First-principles data

Compound; Symmetry; Case; Functional; Remark; Calculated VBM–CBM gap [eV]; lab value
chalcopyrite AgGaSe2; I-42d; (110) surface, 6.4 Å film; PBEsol+D3(BJ); -; 1.57; bulk AgGaSe2 (chalcopyrite, I-42d): band gap 1.83 eV (300 K)
beta-HgS; F-43m; (110) surface, 10.4 Å film; PW91; -; 0.61; HgS (F-43m): optical gap 0.54 eV (film, absorption edge from transmission and reflection)
trigonal Se; -; -; rev-vdW-DF2; -; 0.40; band gap 1.84 eV (gray, helical chains)
MoO9W2; Cmmm, #65; -; WC; -; 0.27; -
CGa2O; P3m1, #156; (11-20) surface, 6.7 Å slab; DFT (r2SCAN); doubtful: the gap is so narrow that the bands may be crossed or inverted; 0.14; -
PbSb2O6-type CaO6Sb2; -; -; PBE+D4; -; 2.72; band gap 3.6 eV (layered structure)
HgMgTe2; P-4m2, #115; -; RPBE; -; 0.85; -
InGaAl2N4; I-4; -; HSE06@PBE; -; 3.10; -
rock-salt LaN; -; -; DFT-PBE; -; 0.00; -
γ-GaSe; R3m, #160; two-dimensional structure, 3 monolayers; PBE+D3(BJ); -; 1.25; GaSe (R3m): band gap 3.5 eV (film, doped, 1 layer, 77 K, Scanning tunnelling spectroscopy)
zinc-blende GaN; F-43m; -; DFT-PBE; -; 1.54; band gap 3.27 eV (zinc-blende, approximate value)
AlN; P-6m2, #187; two-dimensional structure, 3 monolayers; rVV10; -; 2.28; bulk AlN (P63mc): band gap 6.1 eV
Ge2NiPt; P2_1/m, #11; (010) surface, 5.5 Å slab; DFT-PBE; -; 0.00; -
AlO3Y; R-3c, #167; (11-20) surface, 8.0 Å slab; HSE06@PBE; -; 5.51; -
GeSe4Sn; C2/m, #12; two-dimensional structure, 2 monolayers; DFT (LDA); doubtful: the gap is so narrow that the bands may be crossed or inverted; 0.07; -
CaGaGeH; P3m1, #156; (11-20) surface, 6.2 Å slab; revPBE; -; 0.37; -
GaAlN2; P3m1; (11-20) surface, 7.8 Å film; HSE06@PBE; -; 3.49; -
Cd2Hg3MgO6; Cm, #8; -; PBE+D4; -; 0.00; -
Cl6Mg2Zn; C2/m, #12; -; HSE06@PBE; -; 6.10; -
Al3GaN4; P3m1, #156; -; HSE06@PBE; -; 4.71; Al3GaN4 (alloy, P63mc): band gap 5.2 eV (film, doped, 295 K, photoluminescence)
tetragonal SeTl; I4/mcm, #140; (101) surface, 8.1 Å slab; DFT (r2SCAN); -; 1.15; bulk SeTl (I4/mcm): band gap 0.74 eV (298 K)
Cd2HgMg2SSe4; Pm, #6; -; DFT-PBE; -; 0.60; -
AlInN6Sc4; C2/m, #12; (010) surface, 9.4 Å slab; HSEsol; -; 1.98; -
HfMoN2; P-6m2, #187; (11-20) surface, 7.2 Å slab; DFT-PBE; -; 0.00; -
β-MoSi2; P6_222, #180; (0001) surface, 11.0 Å slab; DFT-PBE; -; 0.00; -
diamond cubic Si; Fd-3m, #227; -; GW (G0W0@PBE); -; 1.10; band gap 1.1 eV (crystalline)
wurtzite OZn; P6_3mc, #186; (10-10) surface, 14.0 Å slab; HSE06@PBE; -; 2.51; bulk OZn (wurtzite, P63mc): band gap 3.2 eV
3C-SiC; F-43m; (110) surface, 12.3 Å film, hydrogen-capped; DFT-PBEsol; -; 1.69; bulk SiC (F-43m): band gap 2.3 eV
CuAgCl2; P-4m2; -; GFN1-xTB (tight binding); -; 1.75; -
Ag2PbSe4Sn; C2, #5; -; HSE06@PBE; -; 1.04; -
BrINa2O6; P2_1, #4; -; DFT-PBE; -; 3.94; -
Hf4C3N; R-3m; -; DFT (LDA); -; 0.00; -